DFT results

[M06-HF] MgS4Zn3 (P-43m), -4.5% (001) biaxial strain, out-of-plane dimension fixed: calculated min. direct gap = 8.523 eV [lab value: Zn0.75Mg0.25S (alloy, P63mc): band gap 3.95 eV (film, 300 K, optical transmission)]